## ordered Hf2.5Zr2.5Pt3 (No. 38), under biaxial strain of +0.5% in the (001) plane
r²SCAN results
volume: 20 Å³/atom

## IrPdGeSi (No. 6)
PET-OMat-S (machine-learned potential) results
remark: without LO-TO splitting
highest zone-center phonon frequency: 376 cm-1

## Sr2GeMnO6 (No. 164), under 1.5 GPa
GGA-PBEsol results
remark: not the ground state
lattice constant a: 5.405 Å
lattice constant c: 4.810 Å
density: 5.442 g/cm³
mean distance to the nearest neighbour: 2.056 Å
shortest distance from Mn to its first shell of neighbours: 1.893 Å
longest distance from Mn to its first shell of neighbours: 1.893 Å

## TaNbCN (No. 25)
MACE-MPA-0 (machine-learned potential) results
lowest optical phonon at the zone centre (negative if imaginary): 68.01 cm⁻¹

## ZnIn2Te4 (No. 82), under biaxial strain of -0.8% in the (001) plane
HSE06@PBE results
calculated band gap: 1.4 eV
experiment: unstrained ZnIn2Te4 (I-4): band gap 1.4 eV (roughly, a direct gap, at an unstated temperature, by optical absorption)

## In3GaTe4 (P3m1), -2% biaxial strain in the (0001) plane
r2SCAN+D3(BJ) results
hole mass (harmonic mean over directions): 0.240 m_e
energy relative to the unstrained cell: 6.663 meV/atom
mean in-plane stress, positive in tension: -1.553 GPa

## CoFe (C2/c)
GGA-PBE results
density: 8.352 g/cm³
mean distance to the nearest neighbour: 2.448 Å
experiment: CoFe (wairauite, Pm-3m): density 8.2 g/cm³

## NiAg (No. 187)
LDA results
volume: 13 Å³/atom

## Ba3ZrTi2O9 (No. 25), uniaxially strained by -1% along [001]
GGA-PBEsol results
energy relative to the unstrained cell: 0.808 meV/atom
uniaxial stress, positive in tension: -1.698 GPa

## CaF2 (P4/mmm)
PBE+D3(BJ) results
remark: doubtful: it includes the strain energy of another functional's geometry
energy relative to the Pnma structure: 203.4 meV/atom

## Ti2FeSeS2 (No. 5)
GGA-PBE results
calculated band gap: 0.0 eV

## WO3 (No. 1), under biaxial strain of -0.75% in the (001) plane
GGA-PBE results
longest distance from W to its first shell of neighbours: 2.041 Å
strain normal to the (001) plane: 1.150 %